Simulation summary

Calculations on MgCuO2 [P3m1] with DFT (PBE) yield a theoretical density of 4.156 g/cm³, an avg. NN distance rNN of 1.973 Å, a cell length a of 3.271 Å, a cell length c of 10.33 Å and a mean Cu-site bond distance (CN = 4) of 1.985 Å. Calculations on rhombohedral SnC (tin carbide) [R3m] with DFT (PBE) yield a theoretical density of 6.609 g/cm³, an avg. NN distance rNN of 2.200 Å, a cell length a of 3.594 Å, a cell length c of 44.06 Å and a mean Sn-site bond distance (CN = 4) of 2.201 Å. Calculations on rhombohedral BiAsSeTe₂ [R3m] with PBE+D3(BJ) yield a theoretical density of 7.231 g/cm³, an avg. NN distance rNN of 2.920 Å, a cell length a of 4.124 Å, a cell length c of 28.91 Å and a mean As-site bond distance (CN = 6) of 2.853 Å. Calculations on cubic BaB₆ (barium boride) [Pm3̄m] (-3.6% (110) biaxial strain) with DFT (PBEsol) yield a theoretical density of 4.661 g/cm³, an avg. NN distance rNN of 1.881 Å, a shortest B–neighbor distance in the first coordination shell of 1.656 Å, a maximum first-shell B–neighbour separation r_max of 1.778 Å and an out-of-plane strain normal to (110) of 1.544 %. When unstrained BaB6 (Pm-3m) is measured, the density is 4.39 g/cm³. Calculations on cubic MoCo intermetallic [Pm3̄m] with DFT (PBE) yield a theoretical density of 9.524 g/cm³, an avg. NN distance rNN of 2.598 Å, a cell length a of 3.000 Å and a shortest Mo nearest-neighbor distance of 2.598 Å. With DFT (PBEsol), we obtain for orthorhombic Li₂PdO₂ (lithium palladium oxide) [Immm] a theoretical density of 4.934 g/cm³, an avg. NN distance rNN of 1.947 Å, a cell length a of 2.997 Å, a unit-cell parameter b of 3.760 Å, a cell length c of 9.097 Å and a mean Li-site bond distance (CN = 2) of 1.926 Å. When Li2PdO2 (Immm) is measured, the density is 4.85 g/cm³ (Li2CuO2 type, single crystal, X-ray density, single-crystal X-ray diffraction) and a = 2.975, b = 3.74, c = 9.354 Å (diffraction, on the paper's own axes). Calculations on Cs2RuCl6 [Fm-3m] (+0.75% uniaxial strain along [001]) with DFT (PBEsol) yield a theoretical density of 3.739 g/cm³, an avg. NN distance rNN of 2.599 Å, a shortest Cs–neighbor distance in the first coordination shell of 3.565 Å, a maximum first-shell Cs–neighbour separation r_max of 3.581 Å and an average strain perpendicular to the loading direction of -0.240 %. Calculations on monoclinic Al₂ScIn₃N₆ (aluminum scandium indium nitride) [C2] with DFT (r2SCAN) yield a theoretical density of 6.584 g/cm³, an avg. NN distance rNN of 2.143 Å, a cell length a of 5.475 Å, a unit-cell parameter b of 9.482 Å, a cell length c of 5.476 Å and a β angle of the conventional unit cell of 110.6 deg. Calculations on TaSi2C3 [Imm2] with rev-vdW-DF2 yield a theoretical density of 6.533 g/cm³, an avg. NN distance rNN of 1.822 Å, a cell length a of 2.786 Å, a unit-cell parameter b of 3.088 Å, a cell length c of 16.14 Å and a mean Ta-site bond distance (CN = 2) of 2.082 Å. Calculations on rhombohedral CuAlSe₂ (copper aluminum selenide) [R3̄m] with DFT (PBEsol) yield a theoretical density of 4.753 g/cm³, an avg. NN distance rNN of 2.318 Å, a cell length a of 3.731 Å, a cell length c of 21.60 Å and a mean Se-site bond distance (CN = 4) of 2.470 Å. Experimentally, CuAlSe2 (chalcopyrite, I-42d) has a density of 4.7 g/cm³. With DFT (PBE), we obtain for orthorhombic CdIn₂Se₂Te₂ [Aem2] a theoretical density of 5.275 g/cm³, an avg. NN distance rNN of 2.710 Å, a cell length a of 8.698 Å, a unit-cell parameter b of 8.987 Å and a cell length c of 12.16 Å. With PBE+D3(BJ), we obtain for trigonal Al₄TeSe₂S [P3m1] a theoretical density of 3.520 g/cm³, an avg. NN distance rNN of 2.471 Å, a cell length a of 3.770 Å, a cell length c of 16.31 Å and a mean Al-site bond distance (CN = 4) of 2.498 Å. Calculations on trigonal ScTaSe₂Te₂ [P3m1] with PBE+D3(BJ) yield a theoretical density of 7.092 g/cm³, an avg. NN distance rNN of 2.703 Å, a cell length a of 3.565 Å, a cell length c of 13.59 Å and a mean Se-site bond distance (CN = 3) of 2.588 Å. Calculations on cubic TiMo intermetallic [Pm3̄m] with DFT (PBE) yield a theoretical density of 7.536 g/cm³, an avg. NN distance rNN of 2.741 Å, a cell length a of 3.165 Å and a mean Ti-site bond distance (CN = 8) of 2.741 Å. With DFT (PBEsol), we obtain for monoclinic Fe₂MnPtB₄ (iron manganese platinum boride) [Pm] a theoretical density of 9.856 g/cm³, an avg. NN distance rNN of 1.973 Å, a cell length a of 4.003 Å, a unit-cell parameter b of 3.024 Å, a cell length c of 5.638 Å and a β angle of the conventional unit cell of 91.74 deg. With PBE+D3(BJ), we obtain for trigonal SnHfSSe₃ [P3m1] a theoretical density of 6.426 g/cm³, an avg. NN distance rNN of 2.650 Å, a cell length a of 3.742 Å, a cell length c of 12.07 Å and a mean Hf-site bond distance (CN = 6) of 2.620 Å. With DFT (LDA), we obtain for Al3P2Sb [P3m1] a theoretical density of 3.214 g/cm³, an avg. NN distance rNN of 2.401 Å, a cell length a of 4.002 Å, a cell length c of 9.858 Å and a mean Al-site bond distance (CN = 4) of 2.460 Å. Calculations on monoclinic H₂CdSiO₄ [Pm] with DFT (PBEsol) yield a theoretical density of 5.248 g/cm³, an avg. NN distance rNN of 1.385 Å, a cell length a of 4.504 Å, a unit-cell parameter b of 2.884 Å, a cell length c of 5.035 Å and a β angle of the conventional unit cell of 92.39 deg. Calculations on HfVC [Pnma] with DFT (PBE) yield a theoretical density of 9.503 g/cm³, an avg. NN distance rNN of 2.113 Å, a cell length a of 10.80 Å, a unit-cell parameter b of 3.107 Å, a cell length c of 5.029 Å and a mean V-site bond distance (CN = 3) of 2.034 Å. With DFT (PBEsol), we obtain for orthorhombic VNbO₄ (vanadium niobium oxide) [Cmmm] a theoretical density of 5.341 g/cm³, an avg. NN distance rNN of 1.971 Å, a cell length a of 6.568 Å, a unit-cell parameter b of 6.660 Å, a cell length c of 2.954 Å and a mean V-site bond distance (CN = 6) of 1.966 Å. With DFT (PBE), we obtain for LuNi₂ Laves phase [Fd3̄m] (under uniaxial strain of -1.6% in the [001] direction) a theoretical density of 10.97 g/cm³, an avg. NN distance rNN of 2.628 Å, a shortest Lu–neighbor distance in the first coordination shell of 2.901 Å, a maximum first-shell Lu–neighbour separation r_max of 3.063 Å and an average strain perpendicular to the loading direction of 0.597 %. With DFT (PBE), we obtain for trigonal In₂AuSn intermetallic [P3̄m1] a theoretical density of 8.487 g/cm³, an avg. NN distance rNN of 2.936 Å, a cell length a of 3.920 Å, a cell length c of 8.017 Å and a mean Au-site bond distance (CN = 6) of 2.840 Å. With rev-vdW-DF2, we obtain for SnGeSe2 [P21/m] (Pm order with 0% unlike pairs) a theoretical density of 5.712 g/cm³ and an avg. NN distance rNN of 2.653 Å. With PBE+D3(BJ), we obtain for rhombohedral As₂Te₂S [R3m] a theoretical density of 6.031 g/cm³, an avg. NN distance rNN of 2.729 Å, a cell length a of 3.917 Å and a cell length c of 27.18 Å.